Calculated properties

Hf₂AlN [R3m, no. 160] by r²SCAN => a-axis length 3.164 Å, lattice constant c 21.56 Å, crystallographic density Dx 10.61 g/cm3, average nearest-neighbor distance ⟨dNN⟩ 2.404 Å
ordered Ta₀.₂₅Nb₀.₇₅S₂ [Imm2, no. 44], at 1.5 GPa by r²SCAN+D3(BJ) => a-axis length 3.311 Å, b-axis length 23.40 Å, lattice constant c 5.744 Å, crystallographic density Dx 5.345 g/cm3, average nearest-neighbor distance ⟨dNN⟩ 2.457 Å, shortest S nearest-neighbour distance 2.440 Å
IrCoSi4 [R-3m] by r²SCAN => a-axis length 3.843 Å, lattice constant c 39.00 Å, crystallographic density Dx 7.259 g/cm3, average nearest-neighbor distance ⟨dNN⟩ 2.332 Å
Mg2C3 [C2/m] by r²SCAN => a-axis length 4.774 Å, b-axis length 4.678 Å, lattice constant c 5.011 Å, crystallographic density Dx 2.592 g/cm3, average nearest-neighbor distance ⟨dNN⟩ 1.687 Å, conventional unit-cell parameter β 104.3 ° [lab value: a = 4.831, b = 4.7 Å (synchrotron powder X-ray diffraction, on the paper's own axes), density = 2.58 g/cm³ (β, monoclinic)]
TaV₂Rh₃Ni₆ [C2/m, no. 12], +1.5% biaxial strain in the (100) plane by r²SCAN => a-axis length 8.941 Å, b-axis length 5.190 Å, lattice constant c 6.416 Å, crystallographic density Dx 10.53 g/cm3, average nearest-neighbor distance ⟨dNN⟩ 2.549 Å, shortest Ta nearest-neighbour distance 2.584 Å
Al₇Sb₅As₂ [R3m, no. 160], +2% biaxial strain in the (0001) plane by r²SCAN => a-axis length 4.358 Å, lattice constant c 72.59 Å, crystallographic density Dx 3.954 g/cm3, average nearest-neighbor distance ⟨dNN⟩ 2.609 Å, shortest Sb nearest-neighbour distance 2.671 Å, maximum distance from Sb to its first-shell neighbors 2.675 Å
MgPb₃Sn₂S₆ [P3m1, no. 156], -1% biaxial strain in the (0001) plane by r²SCAN => a-axis length 4.043 Å, lattice constant c 20.48 Å, crystallographic density Dx 6.161 g/cm3, average nearest-neighbor distance ⟨dNN⟩ 2.861 Å, shortest S nearest-neighbour distance 2.702 Å, maximum distance from S to its first-shell neighbors 2.986 Å
V₂CrS₄Se₂ [P3m1, no. 156], +2.25% biaxial strain in the (0001) plane by rev-vdW-DF2 => a-axis length 3.240 Å, lattice constant c 18.44 Å, crystallographic density Dx 4.357 g/cm3, average nearest-neighbor distance ⟨dNN⟩ 2.393 Å, shortest Se nearest-neighbour distance 2.432 Å, maximum distance from Se to its first-shell neighbors 2.435 Å
SrNiCuAu [Pm, no. 6] by r²SCAN => a-axis length 5.743 Å, b-axis length 4.278 Å, lattice constant c 7.229 Å, crystallographic density Dx 8.074 g/cm3, average nearest-neighbor distance ⟨dNN⟩ 2.580 Å, conventional unit-cell parameter β 109.6 °
C₂₈H₁₈N₂O₂ [P2₁/c, no. 14] by r²SCAN+D3(BJ) => a-axis length 21.09 Å, lattice constant c 6.395 Å, crystallographic density Dx 1.497 g/cm3, average nearest-neighbor distance ⟨dNN⟩ 1.149 Å, conventional unit-cell parameter β 92.02 °, shortest H nearest-neighbour distance 1.012 Å [lab value: a = 21.28, b = 7.011, c = 6.54 Å (single crystal, 271 K, single-crystal X-ray diffraction, on the paper's own axes)]
BaTi2ZrO6 [P4/mmm] by r²SCAN => a-axis length 3.935 Å, lattice constant c 7.707 Å, crystallographic density Dx 5.850 g/cm3, average nearest-neighbor distance ⟨dNN⟩ 2.081 Å
Sn₂Pb₂GeSTe₄ [Imm2, no. 44], +0.5% biaxial strain in the (001) plane by r²SCAN => a-axis length 4.453 Å, b-axis length 22.19 Å, lattice constant c 6.472 Å, crystallographic density Dx 6.579 g/cm3, average nearest-neighbor distance ⟨dNN⟩ 2.900 Å, shortest Te nearest-neighbour distance 2.997 Å
C₂H₆Hg [P2₁/c, no. 14] by HSE06+D3 => a-axis length 7.407 Å, b-axis length 7.862 Å, lattice constant c 7.907 Å, crystallographic density Dx 3.783 g/cm3, average nearest-neighbor distance ⟨dNN⟩ 1.204 Å, conventional unit-cell parameter β 118.4 °
Zr₂Ta₃Cr [R3̄m, no. 166], +2.4% uniaxial strain along [1-100] by r²SCAN => a-axis length 5.756 Å, lattice constant c 12.16 Å, crystallographic density Dx 11.28 g/cm3, average nearest-neighbor distance ⟨dNN⟩ 2.745 Å, shortest Ta nearest-neighbour distance 2.608 Å, maximum distance from Ta to its first-shell neighbors 3.260 Å
MgSn3PbSe5 [Cm], -0.5% uniaxial strain along [001] by HSE06 => a-axis length 13.99 Å, b-axis length 4.209 Å, lattice constant c 10.37 Å, crystallographic density Dx 6.140 g/cm3, average nearest-neighbor distance ⟨dNN⟩ 2.837 Å, shortest Mg nearest-neighbour distance 2.746 Å
CoNi [Pmma, no. 51], at 10 GPa by PBEsol => a-axis length 3.925 Å, b-axis length 2.404 Å, lattice constant c 4.231 Å, crystallographic density Dx 9.782 g/cm3, average nearest-neighbor distance ⟨dNN⟩ 2.392 Å, shortest Co nearest-neighbour distance 2.389 Å
C₁₆H₆F₄N₂O₂ [P2₁/c, no. 14], at 4 GPa by r²SCAN+D3(BJ) => a-axis length 12.60 Å, b-axis length 4.387 Å, lattice constant c 10.55 Å, crystallographic density Dx 2.137 g/cm3, average nearest-neighbor distance ⟨dNN⟩ 1.219 Å, shortest C nearest-neighbour distance 1.077 Å [lab value: C16H6F4N2O2 (P21/c): a = 12.708, b = 4.634, c = 11.596 Å (single crystal, 100 K, synchrotron single-crystal X-ray diffraction, on the paper's own axes)]
Pu3Si2 [P4/mbm] by PBEsol => a-axis length 7.319 Å, crystallographic density Dx 12.14 g/cm3, average nearest-neighbor distance ⟨dNN⟩ 2.710 Å [lab value: a = 7.506, c = 4.064 Å (tetragonal), density = 11.33 g/cm³ (tetragonal)]
Y₂RuZnC [P4/mmm, no. 123] by r²SCAN => a-axis length 4.952 Å, lattice constant c 3.870 Å, crystallographic density Dx 6.234 g/cm3, average nearest-neighbor distance ⟨dNN⟩ 2.393 Å, shortest C nearest-neighbour distance 1.935 Å, maximum distance from C to its first-shell neighbors 1.935 Å
MgTaRuCu [F4̄3m, no. 216] by r²SCAN => a-axis length 6.214 Å, crystallographic density Dx 10.24 g/cm3, average nearest-neighbor distance ⟨dNN⟩ 2.691 Å
In₃GaBSb₅ [R3m, no. 160] by r²SCAN => a-axis length 4.405 Å, lattice constant c 54.53 Å, crystallographic density Dx 5.620 g/cm3, average nearest-neighbor distance ⟨dNN⟩ 2.633 Å, shortest In nearest-neighbour distance 2.767 Å, maximum distance from In to its first-shell neighbors 2.827 Å
ordered RbTe₀.₇₅Se₀.₂₅ [Pm, no. 6], +1.5% biaxial strain in the (001) plane by HSE06 => a-axis length 6.057 Å, b-axis length 4.896 Å, lattice constant c 10.94 Å, crystallographic density Dx 4.115 g/cm3, average nearest-neighbor distance ⟨dNN⟩ 3.169 Å, shortest Rb nearest-neighbour distance 3.500 Å
PbMgSSe [R3̄m, no. 166] by HSE06 => a-axis length 4.004 Å, lattice constant c 40.20 Å, crystallographic density Dx 6.116 g/cm3, average nearest-neighbor distance ⟨dNN⟩ 2.808 Å
RbPrS₂ [R3̄m, no. 166], +1.5% biaxial strain in the (0001) plane by PBEsol => a-axis length 4.211 Å [lab value: unstrained RbPrS2 (α-NaFeO2 type, R-3m): a = 4.222, c = 22.87 Å (X-ray diffraction)]
Pd₂Ag [I4/mmm, no. 139] by PBEsol => a-axis length 2.754 Å, lattice constant c 12.00 Å, crystallographic density Dx 11.71 g/cm3, average nearest-neighbor distance ⟨dNN⟩ 2.747 Å
CHCl₃ [P6₃, no. 173], at 3 GPa by HSE06+D3 => a-axis length 5.713 Å, lattice constant c 6.202 Å, crystallographic density Dx 2.262 g/cm3, average nearest-neighbor distance ⟨dNN⟩ 1.480 Å, Cl-site bond distance averaged over the first neighbor shell 1.745 Å
SnGe5Pb2 [Pmm2] by r²SCAN => a-axis length 4.261 Å, b-axis length 8.676 Å, lattice constant c 6.199 Å, crystallographic density Dx 6.495 g/cm3, average nearest-neighbor distance ⟨dNN⟩ 2.575 Å, shortest Pb nearest-neighbour distance 2.706 Å
Sr3CdV4O12 [P4/mmm] by PBE+U => a-axis length 5.599 Å, lattice constant c 7.584 Å
Cr5Ir [P4/mmm], -1.5% biaxial strain in the (001) plane by PBEsol => a-axis length 2.774 Å, lattice constant c 8.976 Å, crystallographic density Dx 10.87 g/cm3, average nearest-neighbor distance ⟨dNN⟩ 2.430 Å, shortest Cr nearest-neighbour distance 2.390 Å, maximum distance from Cr to its first-shell neighbors 2.774 Å
Ga₂Al₂NP₃ [Cm, no. 8] by r²SCAN => a-axis length 12.21 Å, b-axis length 3.662 Å, lattice constant c 6.369 Å, crystallographic density Dx 3.564 g/cm3, average nearest-neighbor distance ⟨dNN⟩ 2.145 Å, conventional unit-cell parameter β 100.5 °
In₃AlNAs₃ [P3m1, no. 156] by r²SCAN => a-axis length 4.040 Å, lattice constant c 13.34 Å, crystallographic density Dx 5.372 g/cm3, average nearest-neighbor distance ⟨dNN⟩ 2.404 Å
Hf₆RhPb₂ [P6̄2m, no. 189], +1% uniaxial strain along [0001] by r²SCAN => a-axis length 7.981 Å, lattice constant c 3.525 Å, crystallographic density Dx 13.56 g/cm3, average nearest-neighbor distance ⟨dNN⟩ 2.856 Å, shortest Hf nearest-neighbour distance 2.640 Å, maximum distance from Hf to its first-shell neighbors 3.525 Å